Calculated properties

Calculations on cubic Laves phase YIr<sub>2</sub> with BLYP yield a V/N of 19.0 Å3/atom. When YIr2 (Fd-3m) is measured, the volume is 17.58 Å³/atom (diffraction).
Calculations on Mg<sub>2</sub>Cu [Fddd] with revPBE+D3 yield a V/N of 16.7 Å3/atom. When it is measured, the volume is 18.22 Å³/atom (diffraction).
Calculations on Sr<sub>4</sub>V<sub>2</sub>O<sub>4</sub>(Se<sub>2</sub>O<sub>5</sub>)(SeO<sub>3</sub>)<sub>4</sub> [Fdd2] with LAK yield a V/N of 15.2 Å3/atom. Measurements on Sr4V2O4(Se2O5)(SeO3)4 (Fdd2) find a volume of 14.90 Å³/atom (296 K, diffraction).
With AM05, we obtain for dipalladium silicide [P-62m] a V/N of 13.8 Å3/atom. Measurements on it find a volume of 13.94 Å³/atom (diffraction).
Calculations on aluminium tribromide [P2<sub>1</sub>/c] with PBE (remark: it relaxed far from the starting structure) yield a V/N of 47.3 Å3/atom. Experimentally, it has a volume of 33.86 Å³/atom (diffraction).
Calculations on Rb2TeI6 [Fm-3m] with BLYP yield a V/N of 53.2 Å3/atom.
With HSE06+D3, we obtain for barium manganese arsenide [I4/mmm] a V/N of 22.8 Å3/atom.
Calculations on chromic fluoride [R-3c] with rVV10 yield a V/N of 11.7 Å3/atom.
Calculations on orthorhombic nickel monosilicide [Pnma] with LDA yield a V/N of 11.5 Å3/atom. Experimentally, it has a volume of 12.09 Å³/atom (diffraction).
Calculations on hexagonal dipraseodymium trioxide with HSE06 yield a V/N of 15.9 Å3/atom. In the lab, Pr2O3 (P321) shows a volume of 15.40 Å³/atom (diffraction).
With r2SCAN0, we obtain for calcium tantalum gallium silicate [P321] a V/N of 12.2 Å3/atom. In the lab, it shows a volume of 12.35 Å³/atom (diffraction).
Calculations on Rb<sub>2</sub>Cu<sub>2</sub>TiS<sub>4</sub> [P4<sub>2</sub>/mcm] with BEEF-vdW yield a V/N of 24.3 Å3/atom. As measured, Rb2Cu2TiS4 (P42/mcm) has a volume of 22.95 Å³/atom (153 K, diffraction).